DFT results

cubic GaV4Se8 by rVV10 -> volume 21.1 A^3/atom; vs measured: volume = 20.02 Å³/atom (diffraction)
Eu3In2P4 (space group Pnnm) by rVV10 -> volume 25.3 A^3/atom; vs measured: volume = 25.59 Å³/atom (90 K, diffraction)
Rb3Sb2Br9 (space group P-3m1) by rVV10 -> volume 36.3 A^3/atom; vs measured: volume = 37.89 Å³/atom (diffraction)
Cu2MnAl Heusler alloy (space group Fm-3m, no. 225) by B3LYP -> lattice parameter a 6.034 Å; vs measured: a = 5.9 Å
Sr2Si5N8 (space group Pmn21) by LAK -> volume 12.2 A^3/atom
L12 Pd3Sn by PBEsol -> lattice parameter a 3.974 Å; vs measured: a = 3.976 Å (L1_2)
MnP-type PdGe (space group Pnma) by PBE0 -> volume 16.0 A^3/atom; vs measured: volume = 15.75 Å³/atom (diffraction)
ZnAl2O4 spinel by r2SCAN+D3 -> electronic part of the relative permittivity (εel) 3.22
YNiAl2 (space group Cmcm, no. 63) by revTPSS -> E_form -0.64 eV/atom
BaMnO3 (space group P63mc) by vdW-DF2 -> E_form -2.63 eV/atom
bismuthinite (Bi2S3) (space group Pnma) by revPBE+D3 -> volume 23.6 A^3/atom; vs measured: volume = 25.36 Å³/atom (diffraction)
CdCl2-type NiI2 (space group R-3m, no. 166) by r²SCAN -> spin moment per Ni atom 1.43 μB; vs measured: ordered moment = 1.6 μB (for Ni, at 4.2 K)
MnWO4 (space group P2/c, no. 13), r2SCAN-D4 optimized structure by HSE06 (remark: on the structure from r²SCAN+D4) -> electronic part of the relative permittivity (εel) 4.92; vs measured: electronic permittivity = 5.48 (monoclinic wolframite-type, single crystal, along b, 10 K, polarized infrared reflectivity)
Mn5Si3-type Ti5Si3 by r²SCAN -> E_form -0.80 eV/atom; vs measured: formation enthalpy = -138 kcal/mol (298 K)
stibnite Sb2S3 (space group Pnma) by rev-vdW-DF2 (remark: without LO-TO splitting) -> highest optical phonon frequency at Γ 320 cm⁻¹
CaAlSiN3 (space group Cc, no. 9) by HSE06 -> volume 11.7 A^3/atom
K2Si2O5 (space group Cc, no. 9) by revTPSS -> E_form -2.55 eV/atom; vs measured: formation enthalpy = -2508.7 kJ/mol (monoclinic, 298 K)
TmPt2 (space group Fd-3m) by PBE -> lattice parameter a 7.645 Å; vs measured: a = 7.556 Å (diffraction)
Er3Al5O12 (space group Ia-3d) by PBEsol -> volume 10.6 A^3/atom; vs measured: volume = 10.78 Å³/atom (293 K, diffraction)
LiGaO2 (space group Pna21) by LAK -> volume 10.9 A^3/atom; vs measured: volume = 10.75 Å³/atom (diffraction)
enargite-type Cu3PS4 by B3LYP -> E_form -0.39 eV/atom
alpha-MnS (space group Fm-3m) by vdW-DF3-opt2 -> spin moment per Mn atom 4.02 μB; vs measured: ordered moment = 5 μB (α, for Mn, low temperature, neutron diffraction)
β-GaS (space group P63/mmc) by r2SCAN+D4 -> B0 35 GPa; vs measured: bulk modulus = 37 GPa
Gd5Si3 (space group P63/mcm) by HSEsol -> volume 24.9 A^3/atom; vs measured: volume = 25.19 Å³/atom (diffraction)
B2 CsI by HSEsol -> zone-center transverse-optic mode frequency ωTO 56.5 cm⁻¹; vs measured: zone-centre TO phonon = 63.7 cm⁻¹ (table mostly at 300 K)
Zn2MoO4(TeO3) (space group P21, no. 4), single point on the r2SCAN geometry by G₀W₀@r2SCAN, plus r2SCAN's shift by spin-orbit coupling -> theoretical lowest direct bandgap 5.77 eV
HfAu2 (space group I4/mmm, no. 139) by r2SCAN+D3 -> E_form -0.60 eV/atom
Tl3CuNb2Se12 (space group P21/c) by PBE+D3 (remark: D3 may have made this false) -> lattice parameter a 9.570 Å, b lattice parameter 13.286 Å, unit-cell edge length c 16.990 Å, lattice parameter β 118.20 °
α-Pt2Si by PBEsol -> E_form -0.75 eV/atom; vs measured: formation enthalpy = -213.4 kJ/mol
CsTbCdSe3 (space group Cmcm, no. 63) by BEEF-vdW -> E_form -1.39 eV/atom
NaYTe4O10 (space group P42/nbc), on the r2SCAN structure by G₀W₀@r2SCAN, plus r2SCAN's shift by spin-orbit coupling -> theoretical energy gap 5.30 eV
rhombohedral CsGeBr3 (space group R3m, no. 160) by vdW-DF2 -> lattice parameter a 8.108 Å, unit-cell edge length c 10.339 Å; vs measured: a = 7.905, c = 9.976 Å (powder X-ray diffraction)